First-principles data

When 3C-SiC (F-43m) is calculated with DD-RSH-CAM, the calculated band gap is 2.46 eV. Experiment gives it a band gap of 2.2 eV (3C, bulk).
We ran r2SCANh on triclinic Mg₁₅BePbSi₁₅As₂₄P₈ (P1, #1) and found that its calculated band gap is 1.93 eV.
We ran DFT-HSE06 on cubic CuReO₄ (Fd3̄m, #227) and found that its calculated band gap is 3.05 eV.
When orthorhombic SrSi₄O₉ (Ama2, #40) is calculated with DFT-HSE06, the calculated band gap is 6.51 eV.
When cubic TaCu₃Po₄ (P4̄3m, #215) is calculated with DD-r2SCANH with spin-orbit coupling, the calculated band gap is 1.25 eV.
We ran r2SCAN+rVV10 on monoclinic Na₃ScGe₂Se₆ (C2, #5) and found that its calculated band gap is 2.17 eV.
We ran GW (G₀W₀@HSE06) on BaSrCuGaO3Se (P4/nmm) (start: HSE06) and found that its calculated band gap is 2.11 eV.
When trigonal KSc₂AsS₂ (P3̄m1, #164) is calculated with r2SCAN+rVV10, the calculated band gap is 0.00 eV.
When palmierite-type Sr₃V₂O₈ is calculated with HSEsol, the calculated band gap is 5.41 eV. Measurements on it find a band gap of 3.45 eV (powder, 295 K, UV-visible diffuse reflectance).
We ran DFT-HSE06 on monoclinic YBiMgSiO₆ (Pc, #7) and found that its calculated band gap is 4.24 eV.
We ran DD-r2SCANH with spin-orbit coupling on hexagonal BeWN₂ (P6₃mc, #186) and found that its calculated band gap is 1.77 eV.
When orthorhombic CuInTeS (I2₁2₁2₁, #24) is calculated with DFT-HSE06, the calculated band gap is 0.81 eV.